Simulation summary

| formula | symmetry | case | observed | method | remark | result |
|---|---|---|---|---|---|---|
| MgCd2ZnS4 | Pm | neutral S vacancy (next to 3 Cd and 1 Mg), 32-atom cell, from the pure elements | - | PBEsol+D3 | doubtful: it includes the strain energy of another functional's geometry | E_form 3.33 eV |
| CoAl | P2_13, cubic | neutral aluminum-on-cobalt antisite defect (Al(Co)), supercell size: 32 atoms, chemical potential limit: Co-rich | - | PET-OMat-S (machine-learned potential) | - | E_form 1.01 eV |
| MgCuP | Pnma, orthorhombic | selenium replacing phosphorus (Se(P)), 12.5% Se substitution | - | GGA-PBE | - | theoretical E_LUMO − E_HOMO 0.000 eV |
| GaAlNP | R3m, rhombohedral | - | - | GGA-PBE | - | K_0 101 GPa |
| MgZnO2 | P4/mmm | Li substituting for Zn, under -1.5% of biaxial strain in the (001) plane, 1 in 8 | Mg0.5Zn0.5O (alloy): band gap 4.5 eV (film, metastable solid solution) | r2SCAN+D4 | - | theoretical widest band gap in the vicinity of the Fermi level 2.947 eV; theoretical E_LUMO − E_HOMO 0.000 eV |
| Cs4HfZrI8Br4 | C2/m | - | - | PET-OMat-S+D3(BJ) (machine-learned potential) | - | ΔH_f -1.71 eV/atom |
| KTaO3 | Pm-3m | neutral O vacancy, 40-atom cell | - | GGA-PBE | - | mean outward relaxation of the nearest neighbours around the defect 0.071 Å; maximum displacement of a host atom from its unrelaxed position 0.071 Å |
| Ba2SrPbF4Cl2I2 | Pm | - | - | GGA-PBEsol | - | arithmetic mean of the Voigt and Reuss shear moduli 15.45 GPa; aggregate Young's modulus Y (VRH) 39.83 GPa; highest zone-center phonon frequency of the computed cell 286.7 cm⁻¹; enthalpy of mixing ΔH_mix from the Pm end members BaSrF2ClI and BaPbF2ClI -6.575 meV atom⁻¹ |
| Cu2TeSe | P-6m2, hexagonal | - | - | LDA | doubtful: it includes the strain energy of another functional's geometry | ΔH_f 0.01 eV/atom |
| wurtzite CdTe | P63mc | (10-10) surface, 8.1 Å film | CdTe (P63mc): band gap 1.47 eV (film, UV-Vis absorption) | GGA-PBE | - | theoretical direct band gap 1.385 eV |
| Li4AgCuBi2 | R3m | - | - | PET-OMat-S (machine-learned potential) | - | K_0 42 GPa |
| Pd12Zr2GeSi3 | P-6, hexagonal | - | - | GGA-PBE | - | mean atomic volume 15.5 Å3/atom |
| Al5In3P6As2 | C2, monoclinic | - | - | r2SCAN+D3(BJ) | doubtful: it includes the strain energy of another functional's geometry | ΔH_f -0.55 eV/atom |
| Sr2Hf2Pb2Bi | Cc | - | - | GGA-PBE | - | ΔH_f -0.24 eV/atom |
| CoFe | Pm-3m | (110) surface, 6.0 Å film | - | GGA-PBEsol | - | work function 4.96 eV |
| Na14Mn2O9 | P-3, trigonal | neutral vacancy on the sodium sublattice (V(Na)) (site 3 of 3), 25-atom supercell | - | r²SCAN | - | total magnetic moment per cell 9 Bohr magnetons; largest on-site spin moment 4.307 Bohr magnetons |
| Ge3C | P3m1, trigonal | neutral vacancy on the germanium sublattice (V(Ge)) (site 2 of 6), 32-atom supercell | - | GFN1-xTB (tight binding) | - | density of states within about 0.4 eV of the Fermi energy 0.165 states/eV per atom |
| marcasite-type OsP2(010) | - | slab thickness = 11.8 Å | - | GGA-PBEsol | - | conduction band minimum below the vacuum level 4.91 eV |
| Sn3ZnO4 | - | freestanding sheet | - | HSE06@PBE | doubtful | E_vac − E_VBM 5.60 eV |
| open-framework Si (Si24) | - | neutral single vacancy (V(Si)) (site 2 of 3), 60-atom supercell | - | HSE03 | - | largest on-site spin moment 0.000 Bohr magnetons |
| TiSi2O6 | C2, monoclinic | nitrogen replacing oxygen (N(O)) (site 3 of 3), 1 in every 24 substituted | - | GGA-PBE | - | total magnetic moment per cell 1 Bohr magnetons; largest on-site spin moment 0.504 Bohr magnetons |
| WN | P6_3mc, hexagonal | neutral vacancy on the nitrogen sublattice (V(N)), supercell size: 36 atoms, chemical potential limit: W-rich | - | GGA-PBEsol | - | E_form 1.24 eV |
| beta-Ge3N4 | P6_3/m, hexagonal | neutral vacancy on the germanium sublattice (V(Ge)), 28-atom supercell | - | GGA-PBEsol | doubtful | largest on-site spin moment 0.356 Bohr magnetons |
| HfSnS2Se2 | C2/m, monoclinic | freestanding sheet, layer number N = 1 | - | LDA | doubtful: it includes the strain energy of another functional's geometry | ΔH_f -0.87 eV/atom |
| AgIn2 | - | (101) film, about 9 Å thick | - | GGA-PBE | doubtful | density of states within about 0.2 eV of the Fermi energy 0.390 states/eV per atom |
| Na3LiH8N4 | C2, monoclinic | - | - | GGA-PBEsol | - | mean atomic volume 10.6 Å3/atom |
| B33 ZrNi | Cmcm | (001) surface, 6.1 Å film | - | GGA-PBE | - | surface formation energy 1.90 J m-2 |
| 1T-TiSe2 | - | freestanding sheet, layer number N = 1 | - | SevenNet-l3i5 (machine-learned potential) | doubtful: it includes the strain energy of another functional's geometry | ΔH_f -1.12 eV/atom |
| zinc blende ZnS | F-43m, cubic | selenium replacing sulfur (Se(S)), 1 in every 16 substituted | - | r²SCAN | - | unit-cell parameter a 5.406 Å; average distance from the dopant site to its 4 nearest neighbors 2.427 Å; change in average atomic volume 0.954 % |
| orthorhombic ZnGeN2(100) | Pna2_1, orthorhombic | slab thickness = 5.4 Å | - | GGA-PBE | doubtful: it includes the strain energy of another functional's geometry | surface formation energy 1.65 J m-2 |
| TiOsP | P31m, trigonal | - | - | GGA-PBE | - | density of states within about 0.4 eV of the Fermi energy 0.615 states/eV per atom |
| cubic KMnF3 | - | - | ordered moment 5 μB (perovskite, for Mn) | r²SCAN | - | largest on-site spin moment 4.568 Bohr magnetons |